Calculated properties

With r2SCAN+rVV10, we obtain for W6Fe7 intermetallic [#166] a cell volume per atom of 13 Å^3/atom.
Calculations on PtHfTeSe6 [P1] with r2SCAN+rVV10 yield a cell volume per atom of 27 Å^3/atom.
Calculations on Mn3Zn intermetallic [#129] with r²SCAN yield a cell volume per atom of 14 Å^3/atom.
With r²SCAN, we obtain for TiMoSi2 [Cm] (no spin) a cell volume per atom of 14 Å^3/atom.
Calculations on FeScRuO5 [Cmc21] with r2SCAN+U yield a cell volume per atom of 12 Å^3/atom.
Calculations on the yttrium boride Y3B [#51] with r²SCAN yield a cell volume per atom of 26 Å^3/atom.
Calculations on the tantalum tungsten nitride TaW2N5 [#14] with r²SCAN yield a cell volume per atom of 10 Å^3/atom.
With r²SCAN, we obtain for SiSe2 [#122] a cell volume per atom of 26 Å^3/atom. In the lab, SiSe2 (Ibam) shows a volume of 28.28 Å³/atom (diffraction).
With r²SCAN, we obtain for CuSrAsF7 [#14] a cell volume per atom of 16 Å^3/atom.
With r2SCAN+U, we obtain for the copper cobalt indium oxide CuCoInO4 [#91] a cell volume per atom of 11 Å^3/atom.
Calculations on Sr3V5O12 [Ia-3d] with r2SCAN+U yield a cell volume per atom of 13 Å^3/atom.
Calculations on Zn2CdTeSe2 [#9] with r2SCAN+rVV10 yield a cell volume per atom of 26 Å^3/atom.
Calculations on the titanium boride Ti3B2 [#127] with r²SCAN yield a cell volume per atom of 12 Å^3/atom.
Calculations on LiNbMoB6 [R3m] with r²SCAN yield a cell volume per atom of 9 Å^3/atom.
With r²SCAN, we obtain for the hafnium selenide Hf2Se3 [#70] a cell volume per atom of 22 Å^3/atom.
Calculations on Ni2Pd3Cu2Au [P4mm] with r²SCAN yield a cell volume per atom of 13 Å^3/atom.
With r2SCAN+rVV10, we obtain for the indium tin oxide In2Sn2O5 [#12] a cell volume per atom of 17 Å^3/atom.
With r²SCAN, we obtain for the zirconium boride ZrB8 [#8] a cell volume per atom of 8 Å^3/atom.
Calculations on pyrite-type GeO2 with r²SCAN yield a cell volume per atom of 9 Å^3/atom. Measurements on GeO2 (P42/mnm) find a volume of 9.26 Å³/atom (diffraction).
With r2SCAN+rVV10, we obtain for SiSe3 [#7] a cell volume per atom of 28 Å^3/atom.
Calculations on V6RuTl intermetallic [#200] with r²SCAN yield a cell volume per atom of 14 Å^3/atom.
Calculations on Tb2OI2 [#166] with rev-vdW-DF2 yield a cell volume per atom of 25 Å^3/atom.
With r2SCAN+rVV10, we obtain for BiPtAlSe4 [C2/m] a cell volume per atom of 27 Å^3/atom.
Calculations on Mn3CoAl10 intermetallic [#194] with r²SCAN yield a cell volume per atom of 14 Å^3/atom.
Calculations on the cobalt hafnium tin oxide CoHfSnO6 [#150] with r2SCAN+U+rVV10 yield a cell volume per atom of 11 Å^3/atom.
With r²SCAN, we obtain for Ba4Ru3O12 [R-3m] a cell volume per atom of 14 Å^3/atom.
Calculations on the lithium vanadium oxide Li3VO4 [#31] with r²SCAN yield a cell volume per atom of 10 Å^3/atom. Experiment gives it a volume of 10.65 Å³/atom (diffraction).
With r²SCAN, we obtain for Tc3CN [#186] a cell volume per atom of 11 Å^3/atom.
Calculations on the barium silver tantalum oxide Ba2AgTaO5 [#63] with r²SCAN yield a cell volume per atom of 16 Å^3/atom.
Calculations on LaCr3Sn intermetallic [#11] with r²SCAN yield a cell volume per atom of 21 Å^3/atom.
With HSE06, we obtain for Be2O7N2 [#205] a cell volume per atom of 10 Å^3/atom.
With r²SCAN, we obtain for Ba3Zn3Bi4 intermetallic [#8] a cell volume per atom of 34 Å^3/atom.